Calculated properties

* BeAg2SiS4 (I-4, tetragonal), gap: G0W0, wavelength: 248, thickness: 500: G₀W₀@r2SCAN theoretical E_g (G0W0, target gap for shifting the spectrum) 3.61 eV
* ordered In0.25Ga0.75N (Cm, monoclinic): G₀W₀@r2SCAN theoretical E_g (G0W0, target gap for shifting the spectrum) 2.34 eV, bandgap calculated with G0W0 2.34 eV [measured: In0.25Ga0.75N (alloy, wurtzite, P63mc): band gap 2.71 eV (film, spectroscopic ellipsometry)]
* WZn2O4 (Imm2, orthorhombic), gap: G0W0, wavelength: 248, thickness: 500: G₀W₀@r2SCAN theoretical E_g (G0W0, target gap for shifting the spectrum) 1.87 eV
* ordered MgTe0.75Se0.25 (P-4m2, tetragonal): G₀W₀@r2SCAN theoretical E_g (G0W0, target gap for shifting the spectrum) 3.93 eV, bandgap calculated with G0W0 3.93 eV
* rock-salt MgS (Fm-3m, cubic): G₀W₀@r2SCAN theoretical E_g (G0W0, target gap for shifting the spectrum) 4.78 eV, bandgap calculated with G0W0 4.78 eV
* Sr2SbCl (I41/amd, tetragonal): G₀W₀@r2SCAN theoretical E_g (G0W0, target gap for shifting the spectrum) 2.13 eV, bandgap calculated with G0W0 2.13 eV
* ordered Ge0.125Si0.875 (P-43m, cubic): G₀W₀@r2SCAN theoretical E_g (G0W0, target gap for shifting the spectrum) 1.12 eV, bandgap calculated with G0W0 1.12 eV
* Zn2Sn2SbP3 (C2): G₀W₀@r2SCAN theoretical E_g (G0W0, target gap for shifting the spectrum) 1.02 eV, bandgap calculated with G0W0 1.02 eV
* Ca4Mg3H14 (P-62m), gap: G0W0, wavelength: 589, thickness: 500: G₀W₀@r2SCAN theoretical E_g (G0W0, target gap for shifting the spectrum) 5.56 eV
* KSi3As3 (Pbam, orthorhombic): G₀W₀@r2SCAN theoretical E_g (G0W0, target gap for shifting the spectrum) 2.39 eV, bandgap calculated with G0W0 2.39 eV
* zinc-blende CdS (F-43m, cubic): G₀W₀@r2SCAN theoretical E_g (G0W0, target gap for shifting the spectrum) 2.36 eV [measured: band gap 2.5 eV (cubic, 298 K)]
* PbSb2O6-type CaSb2O6, gap: G0W0, wavelength: 589, thickness: 500: G₀W₀@r2SCAN theoretical E_g (G0W0, target gap for shifting the spectrum) 5.74 eV [measured: band gap 3.6 eV (layered structure)]
* Ga2InN3 (Cmc21, orthorhombic): G₀W₀@r2SCAN theoretical E_g (G0W0, target gap for shifting the spectrum) 2.31 eV, bandgap calculated with G0W0 2.31 eV
* Mg3SeS2 (P-3m1): G₀W₀@r2SCAN theoretical E_g (G0W0, target gap for shifting the spectrum) 3.95 eV, bandgap calculated with G0W0 3.95 eV
* MgCd2Te3 (Cc), gap: G0W0, wavelength: 248, thickness: 500: G₀W₀@r2SCAN theoretical E_g (G0W0, target gap for shifting the spectrum) 2.45 eV
* half-Heusler RuNbSb, gap: G0W0, wavelength: 589, thickness: 50: G₀W₀@r2SCAN theoretical E_g (G0W0, target gap for shifting the spectrum) 0.59 eV
* Ga2MgGeN4 (I-42m, tetragonal): G₀W₀@r2SCAN theoretical E_g (G0W0, target gap for shifting the spectrum) 3.81 eV, bandgap calculated with G0W0 3.81 eV
* ZnMg2S3 (Cc, monoclinic): G₀W₀@r2SCAN theoretical E_g (G0W0, target gap for shifting the spectrum) 4.88 eV, bandgap calculated with G0W0 4.88 eV
* ordered MgTe0.8S0.2 (I-4m2, tetragonal), gap: G0W0, wavelength: 589, thickness: 500: G₀W₀@r2SCAN theoretical E_g (G0W0, target gap for shifting the spectrum) 3.96 eV
* Mg3HgTe4 (I-42m): G₀W₀@r2SCAN theoretical E_g (G0W0, target gap for shifting the spectrum) 2.81 eV, bandgap calculated with G0W0 2.81 eV